Calculated properties

## TiCo₂Pt (P4/mmm), ε_biax = -0.75% in the (001) plane
r2SCAN+rVV10 results
remark: doubtful
magnetization M: 0.5 μ_B/atom

## LiVPd₂ (P4/mmm)
DFT (PBEsol) results
bulk elastic modulus: 97 GPa

## In₄PAsSb₂ (Pmm2)
r2SCAN meta-GGA results
lowest zone-center optical phonon frequency (negative if imaginary): 37.00 cm-1

## Ga₄Al₄TeSe₇ (P3m1)
r2SCAN+D3(BJ) results
lowest zone-center optical phonon frequency (negative if imaginary): 12.91 cm-1

## YPt₃P (P4mm)
r2SCAN meta-GGA results
basal-plane resistivity due to electron-phonon scattering at 300 K: 34.59 μΩ cm
phonon-limited resistivity along the c axis at 300 K: 28.40 μΩ cm
total EPC strength λ: 0.483
300 K electron mean free path: 5.617 nm

## wurtzite aluminium phosphide (P6₃mc)
r2SCAN meta-GGA results
elastic stiffness constant C44: 41.51 GPa
frequency of the highest optical mode at Γ in the computed cell: 439.7 cm-1
Hill-averaged Poisson ratio: 0.265
longitudinal wave velocity of the polycrystalline aggregate: 8.217 km s⁻¹
polycrystalline transverse sound velocity: 4.645 km s⁻¹
θD from elastic constants: 562.0 K
experiment: AlP (F-43m): Debye temperature 687 K (300 K)

## Ba₃ZnO₄ (R3̄c)
rigid-ion Morse (force field) results
elastic stiffness constant C44: 25.14 GPa
Hill-averaged Poisson ratio: 0.283
longitudinal wave velocity of the polycrystalline aggregate: 4.103 km s⁻¹
polycrystalline transverse sound velocity: 2.255 km s⁻¹
θD from elastic constants: 280.9 K

## monoclinic HfO2 (P21/c), at 4 GPa
GLLB-SC results
calculated direct gap Eg,dir: 7.191 eV
experiment: HfO2 (monoclinic, P21/c) at ambient pressure: smallest direct gap 5.61 eV (powder, 300 K, diffuse reflectance)

## TiZrPtS₆ (P3m1)
r2SCAN+D3(BJ) results
mh* (harmonic average over directions): 1.300 mₑ
Voigt–Reuss–Hill shear modulus: 30.54 GPa
modulus of elasticity (Hill average): 74.38 GPa
elastic stiffness constant C11: 162.7 GPa
elastic stiffness constant C12: 38.47 GPa

## Hf₂MoPd (Fm3̄m)
r2SCAN meta-GGA results
bulk elastic modulus: 173 GPa

## SnPbAuBr7 (P1)
DFT (PBEsol) results
lowest zone-center optical phonon frequency (negative if imaginary): 27.91 cm-1

## chalcopyrite silver aluminum diselenide
DD-RSH-CAM results
calculated direct gap Eg,dir: 2.821 eV
experiment: band gap 2.55 eV